NaBaEuSi3O9 (P212121): calculated and measured properties

Volume
- measured: 13.52 Å³/atom (293 K, diffraction)
- calculated, DFT (r2SCAN): 13.55 Å³/atom